DFT results

| Compound | Symmetry | Case | Method | Remark | Result | expt. |
|---|---|---|---|---|---|---|
| MgZr₃ | No. 63 | - | DFT-HSE06 | - | average volume per atom 23.0 Å³ per atom | - |
| SrGaInS₄ | No. 125 | - | DFT-PBEsol | - | elastic stiffness c13 16.42 GPa; elastic stiffness c33 115.1 GPa; elastic stiffness c44 17.47 GPa; polycrystalline Poisson's ratio ν (Hill average) 0.255; longitudinal sound speed in the polycrystalline material 4.025 km s⁻¹; S-wave velocity of the polycrystalline material 2.307 km s⁻¹ | - |
| AuCu2AsTe4 | I-42m | - | PET-OMat-S (machine-learned potential) | - | lowest q = 0 optical phonon frequency ν_opt (minus sign if imaginary) 37.40 cm-1 | - |
| TaIrZn | No. 44 | on the lattice of TaIrAu | DFT (LDA) | - | electronic DOS in a window of about ±0.2 eV centered on the Fermi energy 0.767 states/eV per atom; avg. Fermi velocity v_F 3.544 10⁵ m/s | - |
| Ta₂PtPd | No. 65 | +1% biaxial strain in the (001) plane | BEEF-vdW | - | average volume per atom 16.8 Å³ per atom | - |
| NaCl-type thallium bromide | - | - | SOGGA | - | static dielectric constant 18.6 | TlBr (BCC, Pm-3m): static permittivity = 29.8 (300 K) |
| LiNbO3-type MgTiO3 | R3c | - | DD-r²SCANH | - | calculated lowest direct band-gap energy E_dir 6.046 eV | MgTiO3 (R-3): band gap = 3.7 eV (298 K) |
| Ga₂ZnSnN₄ | No. 6 | - | DFT-r2SCAN | - | average volume per atom 12.5 Å³ per atom | - |
| HfMoN₂ | No. 58 | - | DFT-PBEsol | without LO-TO splitting | ω_max(Γ) 609 cm-1 | - |
| LuInTa₂O₈ | No. 8 | - | LC-ωPBE | - | calculated lowest direct band-gap energy E_dir 11.74 eV | - |
| FeRhCu₄ | No. 38 | - | DFT-HSE06 | - | average volume per atom 12.7 Å³ per atom | - |
| ordered Mg₀.₈Hg₀.₂S | No. 160 | - | DD-RSH-CAM | - | calculated lowest direct band-gap energy E_dir 3.097 eV | - |
| Al₄Ga₂SbAs₅ | No. 146 | - | MACE-MPA-0 (machine-learned potential) | - | Voigt–Reuss–Hill shear modulus 31.77 GPa; Young's modulus E in the Hill approximation 82.55 GPa; elastic stiffness c11 112.6 GPa; elastic stiffness c12 51.53 GPa; elastic stiffness c13 37.52 GPa; elastic stiffness c33 138.9 GPa | - |
| BaAgP | No. 63 | - | r²SCAN+rVV10 | - | calculated E_g 0.38 eV | - |
| Tl₂BaSn₂Te₄ | No. 12 | - | DD-RSH-CAM | - | calculated lowest direct band-gap energy E_dir 1.120 eV | - |
| Ag₂HgSiSe₃Te | No. 8 | +0.75% biaxial strain in the (001) plane | PET-OMat-S (machine-learned potential) | without LO-TO splitting | ω_max(Γ) 368 cm-1 | - |
| NaSr₂O₆I | No. 225 | - | DFT (LDA) | - | maximum zone-centre vibrational frequency of the computational cell 778.1 cm-1 | - |
| MnRh₂Ga | No. 225 | - | HSE12 | - | total magnetic moment per atom 1.23 μ_B/atom | - |
| Hg3In3As2PSe3 | Cm | - | DFT-HSE06 | - | calculated lowest direct band-gap energy E_dir 0.354 eV | - |
| SrCa₂LaRu | No. 123 | - | HISS | - | electronic DOS in a window of about ±0.2 eV centered on the Fermi energy 0.757 states/eV per atom | - |
| In2Al5Sb4As3 | R3m | - | DFT-PBEsol | - | average volume per atom 27.9 Å³ per atom | - |
| EuPdZnAl₂ | No. 42 | - | DFT-r2SCAN | - | total magnetic moment per atom 1.39 μ_B/atom | - |
| Nb2Au3 | Fmmm | - | DFT-r2SCAN | - | average volume per atom 17.4 Å³ per atom | - |
| AlSb (aluminum antimonide) | No. 194 | +2% biaxial strain in the (0001) plane | DFT-HSE06 | without LO-TO splitting | ω_max(Γ) 317 cm-1 | unstrained AlSb (F-43m): highest zone-centre phonon = 319 cm⁻¹ (infrared reststrahlen reflectivity) |
| Pb3CdSn2Te6 | Amm2 | - | DFT-HSE06 | - | formation energy per atom -0.38 eV atom⁻¹ | - |
| Ni4SnSiO8 | F-43m | at 4 GPa | vdW-DF | - | total magnetic moment per atom 0.57 μ_B/atom | - |
| BaMgZnSe₃ | No. 63 | - | MVS | - | electron effective mass 0.42 m0 | - |
| AlInN2 | Pmc21 | - | DFT-r2SCAN | - | Voigt–Reuss–Hill shear modulus 86.05 GPa; Young's modulus E in the Hill approximation 221.4 GPa; polycrystalline Poisson's ratio ν (Hill average) 0.286; empirically estimated Vickers hardness 12.99 GPa; longitudinal sound speed in the polycrystalline material 7.219 km s⁻¹ | - |
| N (nitrogen) | No. 20 | at 3 GPa | MACE-MPA-0+D3(BJ) (machine-learned potential) | without LO-TO splitting | ω_max(Γ) 2440 cm-1 | N2 (Pa-3) at ambient pressure: highest zone-centre phonon = 2328 cm⁻¹ (Raman) |
| RuAl5 | I4/mcm | on the lattice of CoAl5 | DFT-r2SCAN | - | electronic DOS in a window of about ±0.4 eV centered on the Fermi energy 0.387 states/eV per atom | - |
| SrCoSi6 | P4/mmm | - | DFT (LDA) | - | formation energy per atom -0.28 eV atom⁻¹ | - |
| SrAuSb | No. 187 | - | MS-PBEl | - | electronic DOS in a window of about ±0.2 eV centered on the Fermi energy 0.268 states/eV per atom; avg. Fermi velocity v_F 4.246 10⁵ m/s | - |